With PBEsol, we obtain for Mo3TiCN3 in P3m1 (remark: doubtful: it includes the strain energy of another functional's geometry) a formation energy per atom of -0.67 eV/atom.
Calculations on B2PN in Cm with PBEsol yield a formation energy per atom of -0.49 eV/atom.
With WC, we obtain for TaW2TiSi4 in Pmm2 (remark: doubtful: it includes the strain energy of another functional's geometry) a formation energy per atom of -0.27 eV/atom.
Calculations on TiHfS2Se2 in P2/m with LDA (remark: doubtful: it includes the strain energy of another functional's geometry) yield a formation energy per atom of -1.38 eV/atom.
With PW91, we obtain for PbS in P63mc (remark: doubtful: it includes the strain energy of another functional's geometry) a formation energy per atom of -0.52 eV/atom. Experiment gives PbS (Fm-3m) a formation enthalpy of -100 kJ/mol (298 K).
With LDA, we obtain for CdMgCl4 in C2/m a formation energy per atom of -1.63 eV/atom.
Calculations on Ni2Ru2SiGe in P3m1 with PET-OMat-S (machine-learned potential) yield a formation energy per atom of -0.27 eV/atom.
With RPBE, we obtain for zirconia (ZrO2) in P42/nmc (remark: doubtful: it includes the strain energy of another functional's geometry) a formation energy per atom of -3.26 eV/atom. Experimentally, ZrO2 (baddeleyite, P21/c) has a formation enthalpy of -1097.5 kJ/mol (298 K).
Calculations on NaLiTi2O4 in C2/m with PBEsol yield a formation energy per atom of -2.62 eV/atom.
With PET-OMAD-S (machine-learned potential), we obtain for Pt4GeSi3 in P21/m a formation energy per atom of -0.68 eV/atom.
Calculations on Sn3Cu2Au in Cm with r2SCAN yield a formation energy per atom of -0.03 eV/atom.
Calculations on Sn4S5Se3 in R3m with PBE yield a formation energy per atom of -0.35 eV/atom.
Calculations on AlIn3BP5 in Cm with PBE yield a formation energy per atom of -0.18 eV/atom.
Calculations on SnHfSi2O8 in P1 with PBE yield a formation energy per atom of -2.54 eV/atom.
With revPBE, we obtain for Pb2SnCd3Au9 in R3 a formation energy per atom of -0.05 eV/atom.
With r2SCAN, we obtain for Al3PtCoRh in Immm (remark: doubtful: it includes the strain energy of another functional's geometry) a formation energy per atom of -0.90 eV/atom.
Calculations on Mo2CrW3N6 in R3 with r2SCAN yield a formation energy per atom of -0.37 eV/atom.
With LDA, we obtain for MoSeTe in P21/m (remark: doubtful: it includes the strain energy of another functional's geometry) a formation energy per atom of -0.48 eV/atom.
Calculations on AlInAsSb in Pmn21 with LDA yield a formation energy per atom of -0.21 eV/atom.
Calculations on potassium hexafluoroplatinate(IV) (K2PtF6) in P-3m1 with PET-MAD-S 1.6 (machine-learned potential) yield a formation energy per atom of -2.41 eV/atom. In the lab, it shows a formation enthalpy of -2055 kJ/mol (at 298 K, by solution calorimetry).
With PBE+D3(BJ), we obtain for Mo3TiS6Se2 in Cm a formation energy per atom of -0.96 eV/atom.
Calculations on MoNbS4 in Cm with PBE+D3(BJ) yield a formation energy per atom of -1.08 eV/atom.
With rVV10, we obtain for CrCuBr4 in P2/m a formation energy per atom of -0.81 eV/atom.
With PBEsol, we obtain for V3Hf in Cmmm a formation energy per atom of 0.18 eV/atom.